Y3Ga5O12 garnet was studied in optB86b-vdW, where its aggregate shear modulus equals 83.2 GPa, its polycrystalline Young's modulus E equals 214 GPa, its effective isotropic Poisson ratio equals 0.284, its elastic tensor component C11 equals 268 GPa, its elastic tensor component C12 equals 113 GPa and its elastic tensor component C13 equals 113 GPa. As measured, it has a shear modulus of 92 GPa (garnet, single crystal, average from measured elastic constants, Brillouin scattering), a Young's modulus of 235 GPa (garnet, single crystal, average from measured elastic constants, Brillouin scattering), a Poisson's ratio of 0.28 (garnet, single crystal, average from measured elastic constants, Brillouin scattering), a C11 of 290.3 GPa (garnet, single crystal, 300 K) and a C12 of 117.3 GPa (garnet, single crystal, 300 K).
KTiO(AsO4) in Pna21 (on the r2SCAN+rVV10 structure) was studied in DFT-r2SCAN (remark: of the electrons alone, at long wavelengths), where its refractive index equals 1.88 and its birefringence Δn equals 0.120. Experimentally, it has a size of the birefringence of 0.0863 (at 1064 nm).